Simulation summary

TlBa<sub>3</sub>I<sub>7</sub> (Cmcm) | r2SCAN+rVV10 | depth of the self-trapped hole's level: 1.26 eV | hole self-trapping energy: 0.548 eV
zirconium molybdate (C2/m) | r2SCAN+D4 | volume: 15.8 Å³/atom [experiment: ZrMo2O8 (C2/c): volume = 13.00 Å³/atom (diffraction)]
CuCdF<sub>4</sub> (I4/mcm) | r2SCAN+U+rVV10 | density: 5.81 g/cm³ | energy above competing phases: -10 meV/atom
CoIr<sub>4</sub>(110) surface (I4/m) | r2SCAN meta-GGA | surface energy: 3.06 J/m2
calcio-olivine (dicalcium silicate), Ga<sub>i</sub> center | r2SCAN meta-GGA (remark: may include the filling of a band) | binding energy of one added Ga atom: -4.57 eV
AgZnInTe<sub>3</sub> (C222<sub>1</sub>) | HSE06 hybrid DFT | computed least direct gap: 1.27 eV | computed band gap with spin-orbit coupling: 1.01 eV
YbAgS<sub>2</sub>(100) surface (I4<sub>1</sub>/amd) | r2SCAN+rVV10 | work function: 4.94 eV
KCuZrSe<sub>3</sub> (Cmcm) | r2SCAN meta-GGA | formation energy: -1.33 eV/atom
Ba2AgGa7 (P-4m2) | r2SCAN meta-GGA | bulk modulus: 54 GPa
Sc<sub>11</sub>RhW<sub>12</sub>O<sub>48</sub> (P2/m) | r2SCAN+U | magnetic moment: 0.00 μB/atom
strontium nickel molybdate (I4/m) | PBE0 | formation energy: -2.42 eV/atom [experiment: formation enthalpy = -2418 kJ/mol (powder, 298.15 K, drop solution calorimetry)]
eulytite (bismuth orthosilicate) | the study of doping limits (r2SCAN, against HSE06's band edges) | n-type doping limit below the conduction-band bottom: 1.47 eV | p-type doping limit above the valence-band top: 0.85 eV